| Formula | Space group | Case | lab value | Functional | Remark | Result |
|---|---|---|---|---|---|---|
| SrPbTi2O6 | P4/mmm | - | - | RPBE | - | E_form -2.67 eV/atom |
| BaSrZr2Se6 | P-6m2 | - | - | SevenNet-0 (machine-learned potential) | - | lowest q = 0 optical phonon frequency ν_opt (minus sign if imaginary) -56.90 cm^-1 |
| Mo2SSe3 | P-3m1 | P-3m1 order with 20% unlike pairs | - | PET-OMAD-S+D3(BJ) (machine-learned potential) | - | E_form -0.79 eV/atom |
| Na2PdC2 | P-3m1 | - | smallest direct gap 2.09 eV (powder, diffuse reflectance) | HSE06 | - | calculated smallest direct gap 1.600 eV |
| Sc2InGaS6 | Cm | -2% biaxial strain in the (001) plane | - | PBEsol | - | CBM effective mass 0.54 m₀ |
| 1T-platinum disulfide | - | on the lattice of PtSe2 | - | r2SCAN | - | calculated smallest direct gap 0.661 eV |
| Au2CuSn | P21/m | - | - | PBE | - | calculated electronic band gap 0.00 eV |
| Ti3SeS2 | P-6m2 | - | - | PBEsol | doubtful | density of states N(E) averaged over approximately EF ± 0.2 eV 0.206 states/eV per atom |